Calculated properties

tetragonal MnCoPd2Ni8 [I4mm] was studied in DFT (PBEsol), where its total magnetic moment per atom equals 0.9 μB/atom.

Within DFT (r2SCAN), a neutral Mn-on-Li antisite (site 2 of 2) in Li2AgMnCl6 [P1] (30-atom cell, from the pure elements) is found to have a formation enthalpy of 0.0 eV.

trigonal TiPt4Se8Te2 [P3m1] was studied in rVV10, where its unit-cell parameter a equals 3.852 angstrom and its unit-cell parameter c equals 27.00 angstrom.

Within DFT (PBEsol), Al incorporated on the Ga sublattice (site 2 of 3) in tetragonal In2Ga5Sb7 [I-4m2] (1/10 substitution) is found to have a substitution energy E_sub of 0.0 eV.

Measurements on undoped V2O5 (Pmmn) find a band gap of 2.06 eV (powder, diffuse reflectance). N incorporated on the O sublattice (site 1 of 3) in B-divanadium pentoxide [C2/c] (N doping level: 10%) was studied in HSE12 (remark: doubtful: the cells may differ in a second way, such as a distortion that only some of them made, so their differences needn't come from the stated change), where its calculated largest gap near E_F equals 1.470 eV and its calculated energy gap between occupied and unoccupied states equals 1.470 eV.

Sc incorporated on the Y sublattice (next to 3 As and 3 Te) in trigonal Y3AsTe2 [P-3m1] (1/12 substitution) was studied in DFT (r2SCAN), where its electronic DOS in a window of about ±0.4 eV centered on the Fermi energy equals 0.491 states/eV per atom.

triclinic CsLiTeBr5Cl [P1] was studied in hybrid DFT (HSE06), where its mean atomic volume equals 39 A^3/atom.

Within HLE17, orthorhombic ZrAuCu2Ni2 [Imm2] is found to have a calculated band gap of 0.0 eV.

Within HSE03, a sheet of ZrCl [P-3m1] (2 layers) is found to have a calculated band gap of 0.0 eV.

Within DFT (PBEsol), trigonal Hf2CoCuGe2(11-20) [P3m1] (8.1 Å thick film) is found to have an E_vac − E_F of 4.3 eV.

orthorhombic TiTaNi2Si2(010) [Amm2] (7.9 Å thick film) was studied in hybrid DFT (HSE06), where its electronic DOS in a window of about ±0.2 eV centered on the Fermi energy equals 0.423 states/eV per atom.

Li incorporated on the Al sublattice in Heusler TaCo2Al (1/8 substitution) was studied in GAM, where its electronic DOS in a window of about ±0.4 eV centered on the Fermi energy equals 0.423 states/eV per atom, its spin polarization near E_F equals 43.23 %, its cell spin magnetic moment equals 14 μB and its maximum atom-resolved spin moment equals 1.038 μB.

A neutral Be vacancy (site 2 of 2) in BeZnSe2 [Cm] (32-atom cell, from the pure elements) was studied in r2SCAN+D4 (remark: doubtful: it includes the strain energy of another functional's geometry), where its formation enthalpy equals 3.9 eV.

Within RS-DDH, a neutral vacancy on the S sublattice in tetragonal Li5PS [P4/mmm] (supercell of 56 atoms) is found to have a calculated largest gap near E_F of 2.186 eV and a calculated energy gap between occupied and unoccupied states of 2.186 eV.

monoclinic In4S3Se3 [Cm] was studied in HSEsol, where its calculated largest gap near E_F equals 1.694 eV and its calculated energy gap between occupied and unoccupied states equals 1.694 eV.

Experiment gives FeAl (Pm-3m) an ordered moment of 0 μB (for Fe). cubic iron monoaluminide [Pm-3m] was studied in PBEsol+SOC, where its electronic DOS in a window of about ±0.4 eV centered on the Fermi energy equals 1.159 states/eV per atom, its maximum atom-resolved spin moment equals 0.697 μB and its highest atom-resolved orbital moment m_L in absolute value equals 0.041 μB.

Within SG4, tetragonal IrRh2Ni2Al5(110) [P4/mmm] (8.3 Å thick film) is found to have a calculated band gap of 0.0 eV.

Se incorporated on the O sublattice in hexagonal Y3InO [P6_3/mmc] (1/6 substitution) was studied in DFT (r2SCAN), where its electronic DOS in a window of about ±0.4 eV centered on the Fermi energy equals 0.812 states/eV per atom.

Within MVS, the (111) surface of Co [Fm-3m] (10.0 Å film) is found to have a total magnetic moment per atom of 1.8 μB/atom.

Y incorporated on the Sr sublattice in tetragonal SrCuTeF [P4/nmm] (Y doping level: 25%) was studied in DFT (r2SCAN), where its unit-cell parameter a equals 4.226 angstrom, its unit-cell parameter c equals 9.032 angstrom, its average nearest-neighbor distance at the 4-coordinate dopant site equals 2.377 angstrom and its change in average atomic volume equals -2.516 %.

The (110) surface of Sc2HfIn [P4/mmm] (6.9 Å film) was studied in r2SCAN+SOC, where its electronic DOS in a window of about ±0.2 eV centered on the Fermi energy equals 1.190 states/eV per atom.

Zn substituting for In in Mg2In3GaO8 [R-3m] (1 in 12) was studied in DFT (PBEsol), where its cell spin magnetic moment equals 1 μB and its maximum atom-resolved spin moment equals 0.116 μB.

A neutral vacancy on the S sublattice (6-fold site) in trigonal Nb6SnS8 [P-3] (supercell of 30 atoms) was studied in DFT (PBEsol), where its mean outward displacement of first-shell atoms from the defect site equals 0.018 angstrom and its maximum displacement of a host atom from its unrelaxed position equals 0.779 angstrom.

Within DFT (PBEsol), a neutral vacancy on the Si sublattice (site 2 of 2) in rhombohedral W2TiSi2C5 [R3m] (40-atom supercell, referenced to the pure elements) is found to have a formation enthalpy of 4.1 eV.

Within SCAN+rVV10, Ta incorporated on the Y sublattice in ThSi2-type yttrium disilicide [I4_1/amd] (Ta doping level: 5.56%) is found to have an electronic DOS in a window of about ±0.4 eV centered on the Fermi energy of 0.425 states/eV per atom.

A neutral vacancy on the Te sublattice (site 2 of 2) in triclinic Ge3SSeTe [P1] (36-atom supercell, referenced to the pure elements) was studied in PET-MAD-S 1.6 (machine-learned potential), where its formation enthalpy equals 1.4 eV.

Within DFT (PBEsol), P substituting for N (site 3 of 6) in ZrTiN2 [P4mm] (1 in 24) is found to have an electronic DOS in a window of about ±0.4 eV centered on the Fermi energy of 0.406 states/eV per atom.

Within MACE-MPA-0 (machine-learned potential), the (010) surface of Ba3TcO6 [C2/m] (12.0 Å film) is found to have a γ_surf of 0.5 J/m².

Within TASK, Te incorporated on the As sublattice (site 2 of 2) in rhombohedral Ga7P3As4 [R3] (1/8 substitution) is found to have a calculated largest gap near E_F of 1.973 eV and a calculated energy gap between occupied and unoccupied states of 0.000 eV.

Within rigid-ion Morse (force field), BaCa2MgSnSiO8 [P3] (remark: doubtful: the cell and its end members may not have kept one structure) is found to have a ΔE_mix vs. P-3 BaCa2MgSi2O8 and P-3 BaCa2MgSn2O8 of 23.79 meV per atom.

monoclinic Sc2Al3Ge2(100) [C2/m] (9.6 Å thick film) was studied in DFT (r2SCAN), where its electronic DOS in a window of about ±0.2 eV centered on the Fermi energy equals 0.542 states/eV per atom.

As measured, PrMo2Si2C (P4/mmm) has a volume of 16.01 Å³/atom (295 K, diffraction). Within DFT (r2SCAN), tetragonal PrMo2Si2C [P4/mmm] is found to have a mean atomic volume of 16 A^3/atom.